First-principles data

1. S1 Se5 Sn3 in No. 146, -1.5% biaxial strain in the (0001) plane: PBE+D3 volume 26.3 Å³ per atom
2. wurtzite InP: WC volume 25.3 Å³ per atom; vs expt.: InP (F-43m): volume 25.27 Å³/atom (diffraction)